Simulation summary

| crystal | space group | system | functional | cell volume per atom [Å³ per atom] | measured |
|---|---|---|---|---|---|
| Sb7As | R3m | - | MACE-MPA-0 (machine-learned potential) | 31.2 | - |
| double perovskite Cs2AgInF6 | Fm-3m | - | PBE+D3(BJ) | 19.1 | - |
| AlIn2Ga3N6 | Cm | uniaxial strain ε = +1.5% along [100] | DFT-LDA | 12.4 | - |
| Al2Se2Te | R3m | - | PBE+D3(BJ) | 22.7 | - |
| AgCu3O2 | R-3m | at 16 GPa | r2SCAN meta-GGA | 12.4 | - |
| TaNbC2 | R-3m | at 3 GPa | r2SCAN meta-GGA | 11.1 | - |
| TaNbP2 | C2 | -0.5% biaxial strain in the (010) plane | DFT-LDA | 15.2 | - |
| KCa2V3O10 | P4/mmm | - | PBE+U | 12.7 | - |
| Ti2TaNi2PdGe3 | Amm2 | - | SevenNet-l3i5 (machine-learned potential) | 14.7 | - |
| In4N3As | P3m1 | - | DFT (PBEsol) | 18.1 | - |
| WZ InP | - | - | PET-MAD-S 1.6 (machine-learned potential) | 25.7 | InP (F-43m): volume 25.41 Å³/atom (diffraction) |
| InAl3P2As2 | I2_12_12_1 | - | PET-OMat-S (machine-learned potential) | 23.4 | - |
| anti-Ruddlesden–Popper Ca4As2O | I4/mmm | - | r2SCAN+rVV10 | 22.4 | - |
| BaCoSO | Cmcm | uniaxial strain ε = +1.5% along [010] | CHGNet 0.3.0 (machine-learned potential) | 20.3 | - |
| CoTe2 | P-3m1 | - | rev-vdW-DF2 | 22.4 | CoTe2 (Pnnm): volume 21.60 Å³/atom (diffraction) |
| NbRu | P4/mmm | -2.4% uniaxial strain along [110] | PET-OMat-S (machine-learned potential) | 16.0 | unstrained NbRu (P4/mmm): volume 15.21 Å³/atom (diffraction) |
| Au3In5Sn3Sb | Amm2 | under biaxial strain of -1.5% in the (001) plane | MACE-MPA-0 (machine-learned potential) | 26.9 | - |
| GaAlAsSb | R3m | - | DFT (PBE) | 26.7 | - |
| ordered In0.75Ga0.25N | Pm | under biaxial strain of -1% in the (001) plane | PBEsol+D3(BJ) | 14.2 | - |
| Sn2InNbO6 | Amm2 | - | SevenNet-0 (machine-learned potential) | 15.5 | - |
| Ba2SnTe4 | I4/mmm | - | DFT (PBEsol) | 39.0 | - |
| CuSbC2O6 | R-3 | - | DFT (PBEsol) | 11.1 | - |
| ordered Ge0.75Sn0.25 | P2_1/m | under biaxial strain of +0.8% in the (001) plane | DFT-LDA | 24.8 | - |
| IrCu2 | P-3m1 | -1.5% biaxial strain in the (0001) plane | DFT (PBEsol) | 12.2 | - |
| BaTeSe | Fmmm | under biaxial strain of -1% in the (010) plane | vdW-DF | 38.1 | - |
| ZrSnS4 | P3m1 | - | PBE+D3(BJ) | 22.4 | - |
| Ba2YCu3O8 | P4/mmm | under an applied pressure of 2 GPa | r2SCAN meta-GGA | 12.2 | - |
| Na2TaNbO6 | P4/mmm | uniaxial strain ε = -4.5% along [100] | DFT (PBEsol) | 11.9 | - |
| Pb2Hf2N3F3 | Pmmm | - | SevenNet-l3i5 (machine-learned potential) | 14.9 | - |
| V3Fe3Sn2 | P-6m2 | uniaxial strain ε = +4.5% along [0001] | PET-OMat-S (machine-learned potential) | 15.1 | - |
| Cd2ZnS2Se | Imm2 | under biaxial strain of -1.6% in the (010) plane | DFT-LDA | 23.0 | - |
| Zn3PAs | Cmme | under an applied pressure of 4 GPa | DFT (PBEsol) | 17.9 | - |